Computed values

At the DFT-HSE06 level, N4 W1 Zn3 [P63mc] shows a calculated electronic band gap E_g with SOC included of 3.93 eV and an energy above the convex hull of competing phases of -121 meV per atom. Measurements on N4 W1 Zn3 (Pmn21) find a band gap of 4.0 eV (powder, diffuse reflectance).
At the DFT-HSE06 level, Gd16 O39 Si8 [P1] shows a calculated electronic band gap E_g with SOC included of 4.10 eV.
According to DFT-r2SCAN, Ag1 Cs3 La4 Te8 [R3m] has a calculated electronic band gap E_g with SOC included of 1.44 eV.
According to DFT-HSE06, Na21Sr2O(CN2)11(NH2) [P1] has a calculated electronic band gap E_g with SOC included of 4.26 eV.
At the DFT-HSE06 level, LiZn8Al21Te40 [P-4] shows a calculated electronic band gap E_g with SOC included of 2.12 eV, a mass per unit volume of 4.72 g/cm^3 and an energy above the convex hull of competing phases of 4 meV per atom.
At the HSE06+D3 level, lithium aluminum ditelluride [Pna21] shows a calculated electronic band gap E_g with SOC included of 2.78 eV and an energy above the convex hull of competing phases of -44 meV per atom.
According to r2SCANh, PdGe11O24 [C2] has a calculated electronic band gap E_g with SOC included of 3.23 eV.
At the DFT-HSE06 level, SrCa5Cd2O8 [Cmmm] shows a calculated electronic band gap E_g with SOC included of 3.31 eV.
At the r2SCANh level, La3 Mo6 O24 Pb1 [P1] shows a calculated electronic band gap E_g with SOC included of 1.98 eV and a mass per unit volume of 5.20 g/cm^3.
According to HSEsol, Li6AgPb8Cl24 [C2] has a calculated electronic band gap E_g with SOC included of 1.37 eV, a mass per unit volume of 4.15 g/cm^3 and an energy above the convex hull of competing phases of 64 meV per atom.
At the DFT-HSE06 level, Al1 F32 Ge1 Li1 Mg1 Zn12 [P1] shows a calculated electronic band gap E_g with SOC included of 4.93 eV.
According to DFT-HSE06, Nb11Mo6ReO48 [P1] has a calculated electronic band gap E_g with SOC included of 1.23 eV, a mass per unit volume of 4.61 g/cm^3 and an energy above the convex hull of competing phases of 21 meV per atom.
According to DFT-HSE06, CuIn8Ga7Al16O48 [P2] has a calculated electronic band gap E_g with SOC included of 1.65 eV, a mass per unit volume of 4.78 g/cm^3 and an energy above the convex hull of competing phases of 112 meV per atom.
According to r2SCANh, As8 Ga32 N1 P23 [P-42m] has a calculated electronic band gap E_g with SOC included of 1.56 eV, a mass per unit volume of 4.53 g/cm^3 and an energy above the convex hull of competing phases of 30 meV per atom.
According to r2SCANh, Ag16 Al15 S24 Te8 Tl1 [P1] has a calculated electronic band gap E_g with SOC included of 2.24 eV and a mass per unit volume of 4.54 g/cm^3.
At the DFT-HSE06 level, TlHo3(AsO4)4 [Pmmn] (remark: 4f levels left out) shows a calculated electronic band gap E_g with SOC included of 4.17 eV.